Computed values

With MS1, we obtain for neutral V_{Se} (4-fold site) in Cs2Li2Se4Th (space group No. 12) (27-atom cell) a calculated max. energy gap near EF of 2.249 eV and a calculated gap between the highest occupied and lowest unoccupied levels of 0.114 eV.

Calculations on the (110) surface of CoFe4NiPt2 (space group No. 99) (9.4 Å film) with r2SCAN meta-GGA yield a WF of 4.78 eV.

With HSE06 hybrid DFT, we obtain for Sc_{Pt} in Al3Pt2 (space group No. 164) (1 in 18) a N(E) within ~0.4 eV of EF of 0.184 states/eV per atom.

With MN15, we obtain for AlIn5P4Sb2 (space group No. 6) a calculated Eg of 1.52 eV.

Experimentally, FeSi2 (Cmce) has a work function of 4.7 eV (film, ultraviolet photoelectron spectroscopy). With DFT (PBEsol), we obtain for the (001) surface of alpha-iron disilicide (20.4 Å film) a WF of 5.51 eV.

Calculations on GaY3Zn2 (space group No. 164) with PET-MAD-S 1.6 (machine-learned potential) yield a bulk modulus of 63 GPa.

Experiment gives Ni2SnU2 (P4/mbm) a band gap of 0 eV (a metal, no gap). With r2SCAN meta-GGA, we obtain for Ni2SnU2 (space group No. 127) a calculated Eg of 0.00 eV.

With HSE06 hybrid DFT, we obtain for Pb_{Ga} (4-fold site) in AsGa2In4N5 (space group No. 1) (1 in 4) a N(E) within ~0.4 eV of EF of 0.037 states/eV per atom.